In the lab, unstrained Cu2ZnSiS4 (orthorhombic, wurtzite-derived, Pmn21) shows a band gap of 3.04 eV. Cu2ZnSiS4 (Pmn21) (-0.75% uniaxial strain along [001]) was studied in HSE06, where its theoretical band-gap energy equals 2.72 eV.

PdPtFe6 (#187) was studied in PBEsol (remark: doubtful: it relaxed to a cell whose proportions differ from the given one's by over 8%), where its volume per atom equals 11.4 Å^3/atom.

RbCdCl2Br (#123) was studied in HSE06, where its volume per atom equals 30.5 Å^3/atom.

Within LDA, BaCo2Si (#194) is found to have a magnetization M of 0.28 μB/atom.

Ca3HgO (Pm-3m) (on the lattice of Ca3ZnO) was studied in PBEsol (remark: doubtful), where its shear sound speed (polycrystalline) equals 2.623 km s⁻¹ and its θ_D from elastic constants equals 311.0 K.

Within r2SCAN+D3(BJ), sulfuric anhydride (#14) (+3% biaxial strain in the (001) plane, other dimensions held) is found to have a median optical transition energy of 11.54 eV, an energy difference ΔE with respect to the unstrained lattice of 2.065 meV atom⁻¹ and a half-trace of the in-plane stress tensor (compression negative) of 1.457 GPa.

elpasolite Cs2KVF6 was studied in PBEsol, where its magnetization M equals 0.20 μB/atom.

Pd2Ga3 (P63/mmc) was studied in rMS-RPBEl, where its E_f equals -0.48 eV per atom.

carbon dioxide (#60) (at 3 GPa) was studied in HSE06+D3 (remark: doubtful: two programs disagree under rVV10), where its relative volume variation equals -20.43 %.

TiPtTe4 (#10) was studied in rev-vdW-DF2, where its volume per atom equals 26.6 Å^3/atom.

post-aragonite calcium carbonate (at 2 GPa) was studied in LDA (remark: doubtful), where its harmonic mean of the directional hole effective masses equals 1.348 m0.

Within PBEsol, Hf4CrAlN2 (#187) (remark: doubtful) is found to have an electronic DOS in a window of about ±0.2 eV centered on the Fermi energy of 1.024 states/eV per atom.

strontium orthovanadate (#166) (+3% biaxial strain in the (0001) plane) was studied in PBEsol, where its energy difference ΔE with respect to the unstrained lattice equals 8.789 meV atom⁻¹ and its half-trace of the in-plane stress tensor (compression negative) equals 3.451 GPa.

ZrAgSi2 (#129) was studied in PET-OMat-S (machine-learned potential), where its B_0 equals 117 GPa.

Within PBEsol, Cd2AuZn3 (R-3m) is found to have an electronic DOS in a window of about ±0.2 eV centered on the Fermi energy of 0.248 states/eV per atom.

Experiment gives Sc2Sb (P4/nmm) a volume of 23.09 Å³/atom (293 K, diffraction). Within PBEsol, Sc2Sb (P4/nmm) is found to have a volume per atom of 22.5 Å^3/atom.

Within PET-OMat-S (machine-learned potential), FeGe2 (I4/mcm) (+0.75% uniaxial strain along [001]) is found to have a volume per atom of 14.6 Å^3/atom.

VSn2TaO8 (#71) was studied in MACE-MPA-0 (machine-learned potential), where its B_0 equals 179 GPa.

Within WC, PdCuGa2 (#123) is found to have a volume per atom of 13.9 Å^3/atom.

Within HSE06, RhLi7 (#225) (+1.12% shear strain between [001] and [110]) is found to have a theoretical band-gap energy of 0.00 eV.

PtPd2NiGe4 (#6) (+3% uniaxial strain along [001]) was studied in SOGGA, where its volume per atom equals 15.2 Å^3/atom.

Within MACE-MPA-0 (machine-learned potential), FeCo3Pd (P-1) (P-1 order with 62% unlike pairs) is found to have an energy relative to the ordered Cm structure of -5.494 meV atom⁻¹.

AgTl5 (#123) (on the lattice of AgIn5) was studied in PBEsol, where its avg. NN distance r_NN equals 3.112 Å and its average distance from the Tl site to its 12 nearest neighbors equals 3.258 Å.

In2MnZnF6 (#225) was studied in PBEsol+U, where its electron band mass equals 0.42 m0.